[PBEsol] GaIn3P4 in Pmn21, #31: calculated minimum direct energy gap = 0.845 eV; vs measured: In0.75Ga0.25P (P63mc): band gap 1.6 eV (nanostructure, 10 K, photoluminescence assigned to band-to-band emission)
[HSE06] Hf2SnZrSe8 in P3m1, #156: calculated minimum direct energy gap = 1.704 eV, directional harmonic mean hole mass ⟨1/m_h*⟩⁻¹ = 0.294 m0
[HSE06] BeMg2Zn2Te5 in R3m, #160, uniaxial ε_[1-100] = +2.4%, ε_⊥ = 0: calculated minimum direct energy gap = 2.503 eV
[TM] RbKAlF5 in Pmmm, #47: calculated minimum direct energy gap = 6.510 eV
[DD-r²SCANH] Cs3FBr2 in P-3m1: calculated minimum direct energy gap = 7.426 eV
[HSE06] K2NiF4-type Ca2SiO4 in I4/mmm, +1% biaxial strain in the (100) plane: calculated minimum direct energy gap = 6.922 eV, strain energy = 1.906 meV per atom, mean in-plane stress σ_∥ (positive = tensile) = 3.185 GPa
[HSE06] Pb4Sn2SeTe5 in P3m1, #156: calculated minimum direct energy gap = 0.674 eV
[LDA] Ga2AlNP2 in I-4m2, #119: calculated minimum direct energy gap = 0.619 eV
[TASK] ZnAl4As4Se in R3m, #160: calculated minimum direct energy gap = 3.026 eV
[TASK] double perovskite K2LiAlH6, (001) biaxial strain, ε_∥ = +1.6%, ε_⊥ = 0: calculated minimum direct energy gap = 5.267 eV
[RS-DDH] KZrPO5 in C2/c, #15: calculated minimum direct energy gap = 6.921 eV
[HSEsol] Sn2SSe3 in P-1, #2: calculated minimum direct energy gap = 1.112 eV